DFT results

delafossite CuRhO2 (R-3m) was studied in PBE, where its mean electron effective mass equals 0.53 m_e. Al2 As1 P1 (R3m) ((0001)-plane biaxial strain: +1%, cell clamped out of plane) was studied in HSE06@PBE, where its theoretical smallest direct gap equals 2.877 eV. Within EAM (force field), Fe1 Ni6 Pt1 (P4/mmm) (+2% strain applied along the [110] axis) is found to have a volume of 11.2 Å³/atom. Within PBE, ZrVC2 (C2/m) (+1.6% uniaxial strain along [100], other dimensions held) is found to have a density of states within about 0.2 eV of the Fermi level of 0.458 states/eV per atom, an energy relative to the unstrained cell of 3.689 meV/atom and a uniaxial stress, positive in tension of 6.813 GPa. S1 Se1 W1 (Pm) (biaxially strained by -2.4% in the (001) plane) was studied in PBE+D3(BJ) (remark: doubtful), where its mean electronic relative permittivity equals 12.43 and its long-wavelength refractive index (mean over directions) equals 3.525. Cd6 S3 Se2 Te1 (P4/mmm) was studied in PET-MAD-S 1.6 (machine-learned potential) (remark: without LO-TO splitting), where its highest zone-center phonon frequency equals 221 cm-1. Mo1 S4 W1 (P$\bar{6}$m2) (under 0.5 GPa) was studied in PBE+D3(BJ), where its volume equals 17.2 Å³/atom. Mo1 S2 Se2 Ti1 (P$\bar{6}$m2) was studied in PBE+D3(BJ), where its formation energy equals -0.99 eV/atom. Within LDA, Ag1 As1 I1 In1 (R3m) (remark: without LO-TO splitting) is found to have a highest zone-center phonon frequency of 224 cm-1. Within PBE, Al4 Rh3 (Cm) (remark: doubtful: it includes the strain energy of another functional's geometry) is found to have a formation energy of -0.75 eV/atom. Al3 Mn1 (Pm$\bar{3}$m) was studied in BLYP, where its theoretical band gap equals 0.00 eV. Experiment gives Al3 Mn1 (phase not stated) a band gap of 0 eV (metallic, no gap). Within SevenNet-l3i5 (machine-learned potential), Na2 O1 Se1 (P6$_{3}$mc) is found to have a volume of 20.9 Å³/atom. Within rev-vdW-DF2, O4 Ru1 (C2/c) ((100)-plane biaxial strain: +1.5%, cell clamped out of plane) is found to have a mean electron effective mass of 2.50 m_e. Within PET-OMat-S (machine-learned potential), Ge2SnN4 (R3m) is found to have a lowest optical phonon at the zone centre (negative if imaginary) of 122.7 cm⁻¹. Within MACE-MPA-0 (machine-learned potential), C2 In2 Ti3 Zr3 (P$\bar{4}$m2) is found to have a volume of 17.2 Å³/atom. CdMgGa4O8 (F-43m) (-2% biaxial strain in the (001) plane) was studied in PBE+D3, where its mean electron effective mass equals 0.25 m_e. Within PBE, In1 N5 Sc4 (C2/m) (biaxially strained by -1.6% in the (001) plane) is found to have a longest distance from N to its first shell of neighbours of 2.364 Å and a strain normal to the (001) plane of 1.018 %. Co3 Ni1 Si4 (R3) (+1.2% strain applied along the [0001] axis) was studied in PBE, where its density of states within about 0.2 eV of the Fermi level equals 0.391 states/eV per atom. Ca1 F2 (Pnma) was studied in HSE06@PBE, where its theoretical band gap equals 9.96 eV. In experiments on Ca1 F2 (Fm-3m), the band gap is 12.1 eV. Cd2 Mg1 O6 Zn3 (Cm) was studied in MACE-MPA-0 (machine-learned potential), where its shear modulus (Hill average) equals 30.05 GPa, its Young's modulus (Hill average) equals 82.32 GPa, its Poisson's ratio (Hill average) equals 0.370, its longitudinal speed of sound in a polycrystal equals 5.172 km/s, its transverse speed of sound in a polycrystal equals 2.352 km/s and its elastic Debye temperature equals 329.2 K. Within PBEsol, Ca2 H1 N1 (P$\bar{3}$m1) (-2% strain applied along the [0001] axis) (remark: without LO-TO splitting) is found to have a highest zone-center phonon frequency of 793 cm-1. Within LDA, Pt1 Re1 S3 Se1 (P3m1) (remark: doubtful: it includes the strain energy of another functional's geometry) is found to have a formation energy of -0.18 eV/atom. Within PBE0@PBE, Mo1 O6 W1 (Amm2) (+1.5% strain applied along the [010] axis) is found to have a theoretical band gap of 3.80 eV. HgTe (P6422) was studied in LDA, where its volume equals 30.3 Å³/atom. When HgTe (F-43m) is measured, the volume is 33.50 Å³/atom (diffraction). A sheet of InI (-0.5% uniaxial strain in its plane, at right angles to a shortest lattice vector) was studied in PBE, where its mean distance to the nearest neighbour equals 3.241 Å, its height between the outermost atoms equals 3.447 Å, its shortest distance from In to its first shell of neighbours equals 3.241 Å, its longest distance from In to its first shell of neighbours equals 3.497 Å and its transverse strain in the plane equals 0.337 %. Within PBEsol, Mg4 Pb4 S7 Se1 (Cm) (biaxially strained by +1% in the (100) plane) is found to have a theoretical band gap of 1.30 eV. Nb1 Re1 S2 Te2 (P$\bar{6}$m2) was studied in PBE+D3(BJ), where its volume equals 19.8 Å³/atom. Within SevenNet-l3i5 (machine-learned potential), C1 Si1 V2 (R$\bar{3}$m) (biaxially strained by +2.25% in the (0001) plane) is found to have an energy relative to the unstrained cell of 7.406 meV/atom and a mean in-plane stress, positive in tension of 4.534 GPa. EuAg3Hg2 (Cmmm) was studied in PBEsol, where its net magnetic moment equals 1.18 μB/atom. Within PBEsol, WTeMo2O12 (Cm) (-1% biaxial strain in the (001) plane) is found to have a volume of 13.6 Å³/atom. Hf1 O4 Ti1 (Pmmm) was studied in PBE0, where its theoretical band gap equals 4.14 eV. Measurements on Hf1 O4 Ti1 (orthorhombic, Pbcn) find an optical gap of 3.42 eV (film, annealed, indirect allowed transition, XPS Hf:Ti 0.38:0.62, optical absorption). Within GFN1-xTB (tight binding), zinc-blende GeC is found to have an energy relative to the Cm structure of -76.04 meV/atom.